DFT results

Cu3AgO2 (space group Cmce, no. 64), (001) in-plane biaxial strain of +2%
functional: DFT (LDA)
computed smallest direct gap: 0.633 eV

lead telluride, 2D form
functional: DFT-PBEsol
computed smallest direct gap: 1.129 eV

TiGe (space group F-43m), on the lattice of SnGe
functional: DFT-PBE
computed smallest direct gap: 0.416 eV

molybdenum diselenide, 2D form
functional: r2SCAN+rVV10
computed smallest direct gap: 1.565 eV

SnGe10Si (space group Pm)
functional: DFT-r2SCAN
remark: doubtful: the gap is so narrow that the bands may be crossed or inverted
computed smallest direct gap: 0.070 eV

cubic CaTiO3 (space group Pm-3m)
functional: DFT (LDA)
computed smallest direct gap: 2.315 eV
expt.: CaTiO3 (orthorhombic perovskite, Pnma): smallest direct gap 3.5 eV (Gamma-Gamma, approximate)

B5P3As2 (space group R3m, no. 160), +1.5% uniaxial deformation along [0001]
functional: DFT (LDA)
computed smallest direct gap: 2.668 eV

Al3GaIn2N6 (space group Cm, no. 8)
functional: PBE+D3
computed smallest direct gap: 1.719 eV

ZnGeO2 (space group P4mm, no. 99), fixed PtGeO2 cell
functional: DFT (LDA)
computed smallest direct gap: 2.193 eV

PtSnHf2S8 (space group P2/m, no. 10), -2.4% uniaxial deformation along [100]
functional: HSE06@PBE
computed smallest direct gap: 1.596 eV

wurtzite InSb (space group P63mc), +1.5% shear strain between [1-100] and [11-20]
functional: mBJ
computed smallest direct gap: 0.573 eV
expt.: unstrained InSb (zincblende, F-43m): band gap 0.18 eV (298 K)

ordered InP0.25As0.75 (space group P-43m, no. 215), under uniaxial strain of +1.6% in the [111] direction, other dimensions fixed
functional: DFT-r2SCAN
computed smallest direct gap: 0.179 eV

2H-aluminum phosphide
functional: HSEsol
computed smallest direct gap: 3.179 eV
expt.: AlP (cubic, F-43m): smallest direct gap 3.6 eV (4.2 K, at Γ point)

ordered Mg0.5Zn0.5O (space group P4/mmm, no. 123)
functional: GW (G0W0 from PBE)
computed smallest direct gap: 4.978 eV
expt.: Mg0.5Zn0.5O (alloy, P63mc): band gap 4.5 eV (film)

InAlP2 (space group P3m1), +1% biaxial strain in the (0001) plane, other dimensions held
functional: HSE06@PBE
computed smallest direct gap: 1.945 eV
expt.: Al0.5In0.5P (alloy, F-43m): smallest direct gap 2.69 eV (film, 5 K)

CdZnSeTe (space group Pmm2, no. 25)
functional: PBE+D3(BJ)
computed smallest direct gap: 0.606 eV